Simulation summary

formula & symmetry & system & theory & remark & result & lab value \\
\hline
monoclinic Al1 Ga1 Mg1 O4 & No. 8 & Zn replacing Al (Zn_Al) (6-fold site), 1 out of 8 & r2SCAN & - & M_tot per cell 1 μB; maximum local spin moment 0.249 μB & - \\
Ti4Ni5Ag3Al4 & P-43m & - & HSE06 & - & calculated E_gap 0.0 eV & - \\
monoclinic Al2 Mg3 Tl4 & No. 12 & - & r2SCAN & - & spectral reflectance at 589 nm 83.95 %; refractive index at 589 nm 1.517; Im(ñ) at 589 nm 5.610; refractive index at 193 nm 0.208; Im(ñ) at 193 nm 1.773 & - \\
trigonal Mg1 S4 Se2 Zn5 & No. 156 & neutral S vacancy defect (Vac_S) (site 2 of 4), supercell of 36 atoms & r2SCAN & - & average outward movement of the atoms coordinating the defect site -0.080 Å; maximum host-atom displacement Δr_max 0.802 Å & - \\
(010)-oriented monoclinic Cl3 I2 In5 surface & No. 12 & 7.2 Å thick film & LDA & doubtful: the cell's symmetry or starting geometry may have kept it from a lower structure & EA 4.0 eV & - \\
monoclinic Se1 Sn6 Te4 & No. 5 & - & MS0 & doubtful: it includes the strain energy of another functional's geometry & formation energy from the elements -0.1 eV/atom & - \\
Pt8Ag & P-31m & - & r2SCAN & - & average volume per atom 15 A^3/atom & - \\
(110)-oriented monoclinic Ag2 Cr2 S6 Sn1 surface & No. 12 & 10.3 Å thick film & TASK & - & maximum local spin moment 3.300 μB & - \\
(311)-oriented alpha-Ta surface & - & 5.4 Å thick film & PBEsol & - & calculated E_gap 0.0 eV & bulk Ta (Im-3m): band gap = 0 eV (a metal, no gap) \\
(101)-oriented tetragonal Ca5 Mg4 Y1 surface & No. 123 & 11.4 Å thick film & PBEsol & - & density of electronic states g(E) within roughly 0.2 eV on either side of the Fermi level 1.228 states/eV per atom & - \\
orthorhombic Ge1 Ni1 W1 & No. 62 & - & r2SCAN-L & - & density of electronic states g(E) within roughly 0.4 eV on either side of the Fermi level 0.467 states/eV per atom & - \\
orthorhombic N4 Ta1 W3 & No. 25 & Sb replacing W (Sb_W) (site 2 of 3), 1 out of 12 & MACE-MPA-0 (machine-learned potential) & - & energy of substitution 4.8 eV & - \\
(11-20)-oriented trigonal Cs2 Fe1 H6 Na1 surface & No. 164 & 9.2 Å thick film & PBEsol & - & maximum local spin moment 1.006 μB & - \\
Hf2Nb2VC5 & R-3m & Mo substituting for Nb, 1 in 8 & r2SCAN & - & lattice constant a 3.181 Å; c lattice constant 38.40 Å; ⟨d⟩ from the doped site to its 6 NNs 2.224 Å; relative change in volume per atom -0.338 % & - \\
Sb1 Sc5 Se5 & - & (100) thin film, thickness ≈ 12 Å, indices referred to the ordered cell, In substituted for the outermost Sc & PBEsol & - & ⟨dNN⟩ 2.661 Å; vertical height h between the lowest and highest atoms 10.79 Å; distance from a substituted site to the nearest host atom in the film 2.776 Å & - \\
TiPd12Sn3 & P4/mmm & neutral Pd-on-Sn antisite (site 2 of 2), 32-atom cell & r2SCAN+D3(BJ)-ATM & - & density of electronic states g(E) within roughly 0.4 eV on either side of the Fermi level 0.538 states/eV per atom & - \\